Computed values

Q: What does r²SCAN+rVV10 give for SbB3O6 [C2, monoclinic]?
A: The formation energy is -2.32 eV per atom.

Q: What does r2SCAN give for a MnP-type PtSi(101) slab?
A: The surface energy is 1.40 J/m².

Task: estimate the r2SCAN result for C15 ZrCo2 [Fd-3m].
Answer: volume 14.0 Å³ per atom
Experimentally, ZrCo2 (Fd-3m) has a volume of 13.89 Å³/atom (diffraction).

Q: What does r2SCAN give for the (110) surface of Sr3BiN [Pm-3m]?
A: The ionization energy is 1.84 eV.

Task: estimate the r2SCAN result for SrRu3O9 [C2/m, monoclinic].
Answer: formation energy -1.27 eV per atom

Q: What does r²SCAN+U give for O3-NaCoO2 (spin polarization neglected)?
A: The theoretical band gap is 2.76 eV.

Q: What does derived from r²SCAN and from the RPA on the volume (on r²SCAN's orbitals) give for Ag3SbS4 [I-42m, tetragonal]?
A: The shrinkage by the RPA is 0.7 %.

Task: estimate the r²SCAN+rVV10 result for the (210) surface of SnGe3Te4 [Pm-3m].
Answer: surface energy 0.37 J/m²